Computed values

compound, symmetry, case, functional, calculated bandgap [eV], experiment
TaWSe4, C2/m, "free-standing 2D crystal, 2 monolayers", r2SCAN+D3(BJ)-ATM, 0.00, -
Zn, -, "(10-10)-oriented slab, thickness ~11 Å, In replacing the outermost Zn atoms", rev-vdW-DF2, 0.00, -
ZrWO4, F222, -, GGA-PBE, 0.00, -
Y2O3, R-3c, -, HSE, 6.06, Y2O3 (Ia-3): band gap = 5.6 eV (approximate value)
β-GaAlO3, C2/m, "(001) face, 22.4 Å slab", GGA-PBEsol, 1.50, "GaAlO3 (alloy, R-3c): band gap = 6.45 eV (film, XPS energy-loss onset)"
Ga2Ta3, P4/mbm, "(100) face, 13.7 Å slab", r²SCAN, 0.00, -
Al3PAs2, P3m1, "(11-20) face, 10.0 Å slab", HSEsol, 1.48, -
PbBi, -, "(010)-oriented slab, roughly 13 angstroms thick, using the ordered phase's crystallographic axes", GGA-PBE, 0.00, -
InAl3P4, P3m1, -, HSE06@PBE, 2.19, -
Zr4CN3, Pm-3m, -, WC, 0.00, -
Li3Al2GaO6, C2/m, -, r²SCAN, 6.16, -
ordered In0.5Al0.5Sb, R3m, -, PW91, 0.42, -
In3AsSb2, P-3m1, "(11-20) surface, 8.2 Å film", r²SCAN, 0.00, -
AlI3O9, P6_3, -, r2SCAN+D3(BJ)-ATM, 3.99, -
Si3N4, -, "(0001)-oriented slab, thickness ~7 Å, Sb replacing the outermost N atoms", GGA-PBEsol, 1.51, -
ordered InTe0.5Se0.5, R3m, "free-standing 2D crystal, layer count 1", HSE06@PBE, 1.75, -
Cu2Zn, Cmcm, "(001) face, 9.2 Å slab", revPBE+D3(BJ), 0.00, -
ordered Al0.5In0.5N, R-3m, "(11-20) face, 4.6 Å slab", GGA-PBE, 0.00, "Al0.5In0.5N (alloy, wurtzite, P63mc): optical gap = 2.56 eV (film, sputtered on sapphire, degenerate n-type 10^20-10^21 cm-3, Burstein-Moss shifted)"
AlBP2, P-4m2, -, GW (G0W0@PBE), 1.38, -
Ga2AlAs2Sb, P3m1, "(11-20) surface, 10.4 Å film", rSCAN, 0.98, -
ordered Ga0.5Al0.5N, Pmn2_1, "(100) face, 9.5 Å slab", GGA-PBE, 2.31, -
ordered SnS0.5Se0.5, Pmc2_1, "free-standing 2D crystal, layer count 1", LDA, 1.10, -
monoclinic NaOH, P21/m, -, r²SCAN, 3.71, -
In2GaAs3, P3m1, "(11-20) face, 8.4 Å slab", HSEsol, 1.60, -